formula; symmetry; case; functional; remark; result; measured
Co2AuSn4; R-3m; at 5 GPa; r2SCAN; -; electronic DOS in a window of about ±0.2 eV centered on the Fermi energy 0.451 states/eV per atom; -
Sc₆N; P3̄1m, no. 162; -; r2SCAN; -; electronic DOS in a window of about ±0.2 eV centered on the Fermi energy 1.585 states/eV per atom; -
ScTa5; P-62m; at 1 GPa; PBEsol; -; "electronic DOS in a window of about ±0.2 eV centered on the Fermi energy 1.278 states/eV per atom; ΔH relative to Cm 66.12 meV per atom"; -
Al₂AgCo; Fm3̄m, no. 225; at 2.5 GPa; LDA; -; "electronic DOS in a window of about ±0.2 eV centered on the Fermi energy 0.566 states/eV per atom; average Fermi velocity 5.304 10⁵ m/s"; -
TiCuB; R3m; -; LAK; -; electronic DOS in a window of about ±0.2 eV centered on the Fermi energy 0.495 states/eV per atom; -
Ni3In2; P-3m1; -; TPSS; -; electronic DOS in a window of about ±0.2 eV centered on the Fermi energy 0.796 states/eV per atom; -
Cr5Co; Cmmm; -; LDA; -; "electronic DOS in a window of about ±0.2 eV centered on the Fermi energy 0.963 states/eV per atom; spin polarization P close to the Fermi level 17.45 %; highest spin magnetic moment among all atomic sites 1.059 μB"; -
Cu₃RuMg₄; P4/mmm, no. 123; on the lattice of Mg4RuAg3; BEEF-vdW; -; electronic DOS in a window of about ±0.2 eV centered on the Fermi energy 0.665 states/eV per atom; -
CuFe3Ni3; R3m; -; mBEEF; -; "electronic DOS in a window of about ±0.2 eV centered on the Fermi energy 0.763 states/eV per atom; spin polarization P close to the Fermi level -63.79 %; highest spin magnetic moment among all atomic sites 2.765 μB"; -
Ga₂Fe₆N; P4/mmm, no. 123; +1.6% biaxial strain in the (001) plane; r2SCAN; -; "electronic DOS in a window of about ±0.2 eV centered on the Fermi energy 0.602 states/eV per atom; spin polarization P close to the Fermi level -51.44 %; highest spin magnetic moment among all atomic sites 2.712 μB"; -
Ag₂Au₇; P3̄1m, no. 162; -; r2SCAN; -; electronic DOS in a window of about ±0.2 eV centered on the Fermi energy 0.244 states/eV per atom; -
Pt₆Ba₂Si; C2/m, no. 12; -; HSE06; -; electronic DOS in a window of about ±0.2 eV centered on the Fermi energy 0.200 states/eV per atom; -
RuHf₂Ge₂; P4/mbm, no. 127; -; r2SCAN; -; "electronic DOS in a window of about ±0.2 eV centered on the Fermi energy 0.289 states/eV per atom; G_H 80.77 GPa; modulus of elasticity (Hill average) 210.1 GPa; elastic stiffness constant C11 254.2 GPa; elastic stiffness constant C12 186.2 GPa; elastic stiffness constant C13 114.0 GPa"; -
FePt2Ni; P4/mmm; -; r2SCAN; -; "electronic DOS in a window of about ±0.2 eV centered on the Fermi energy 0.577 states/eV per atom; average Fermi velocity 4.393 10⁵ m/s; spin polarization P close to the Fermi level -53.34 %; highest spin magnetic moment among all atomic sites 3.497 μB"; -
ZrHf₂N₂; R3m, no. 160; at 10 GPa; LAK; -; electronic DOS in a window of about ±0.2 eV centered on the Fermi energy 0.265 states/eV per atom; -
Ag₅MgSr; I4̄m2, no. 119; -1% biaxial strain in the (001) plane; HSE06; -; "electronic DOS in a window of about ±0.2 eV centered on the Fermi energy 0.377 states/eV per atom; E_strain 1.567 meV per atom; direction-averaged in-plane stress σ_ip (positive for tension) -1.094 GPa"; -
LaO₃; Cmcm, no. 63; -; SG4; -; electronic DOS in a window of about ±0.2 eV centered on the Fermi energy 0.213 states/eV per atom; -
CuFeHf₄P₂; Pm, no. 6; -; AM05; -; electronic DOS in a window of about ±0.2 eV centered on the Fermi energy 0.633 states/eV per atom; -
Rh₅Nb; Cmmm, no. 65; -; PBEsol; -; electronic DOS in a window of about ±0.2 eV centered on the Fermi energy 0.809 states/eV per atom; -
L10 RhV; -; -; r2SCAN+SOC; -; "electronic DOS in a window of about ±0.2 eV centered on the Fermi energy 1.040 states/eV per atom; average Fermi velocity 4.526 10⁵ m/s"; -
Zn₆Pd₂Pt; C2/m, no. 12; -; HISS; -; electronic DOS in a window of about ±0.2 eV centered on the Fermi energy 0.189 states/eV per atom; -
NiIr2Cu5; Pmmm; -; LDA; -; electronic DOS in a window of about ±0.2 eV centered on the Fermi energy 0.981 states/eV per atom; -
Cu₂USi₂; P4/nmm, no. 129; +3% biaxial strain in the (100) plane; r2SCAN; -; "electronic DOS in a window of about ±0.2 eV centered on the Fermi energy 0.694 states/eV per atom; spin polarization P close to the Fermi level 54.87 %; highest spin magnetic moment among all atomic sites 2.368 μB"; unstrained Cu2USi2 (I4/mmm): ordered moment = 2 μB (for U, neutron powder diffraction)
YGe2; P6/mmm; on the lattice of YSi2; PBEsol; -; "electronic DOS in a window of about ±0.2 eV centered on the Fermi energy 0.535 states/eV per atom; average Fermi velocity 7.046 10⁵ m/s"; -
Fe6IrSi; R-3m; -; r2SCAN; doubtful: two programs disagree under PBEsol; "electronic DOS in a window of about ±0.2 eV centered on the Fermi energy 0.626 states/eV per atom; spin polarization P close to the Fermi level -36.82 %"; -
HgCu₂Sc₃; P4/mmm, no. 123; -; WC; -; electronic DOS in a window of about ±0.2 eV centered on the Fermi energy 0.739 states/eV per atom; -
FeCrV₂; Fm3̄m, no. 225; -; BEEF-vdW; -; "electronic DOS in a window of about ±0.2 eV centered on the Fermi energy 0.537 states/eV per atom; average Fermi velocity 2.650 10⁵ m/s"; -
SnTe₃; P2₁/m, no. 11; on the lattice of FeTe3; HSE06; -; electronic DOS in a window of about ±0.2 eV centered on the Fermi energy 0.406 states/eV per atom; -
V₂WHfC₄; C2/m, no. 12; -; PBEsol; -; "electronic DOS in a window of about ±0.2 eV centered on the Fermi energy 0.426 states/eV per atom; G_H 200.2 GPa; modulus of elasticity (Hill average) 493.4 GPa; ν (Hill average) 0.232; polycrystalline longitudinal sound velocity 7.330 km/s; transverse wave speed c_T in a polycrystalline solid 4.328 km/s"; -
Zn₂Mg; C2/c, no. 15; +0.5% biaxial strain in the (001) plane; WC; -; electronic DOS in a window of about ±0.2 eV centered on the Fermi energy 0.241 states/eV per atom; -
IrTi; Pm3̄m, no. 221; at 4 GPa; PBEsol; -; electronic DOS in a window of about ±0.2 eV centered on the Fermi energy 1.671 states/eV per atom; -
NiPt₆Fe; P4/mmm, no. 123; +2% biaxial strain in the (001) plane, other dimensions held; PBEsol+SOC; -; "electronic DOS in a window of about ±0.2 eV centered on the Fermi energy 1.217 states/eV per atom; highest spin magnetic moment among all atomic sites 3.166 μB; maximum on-site orbital magnetic moment (absolute value) 0.098 μB"; -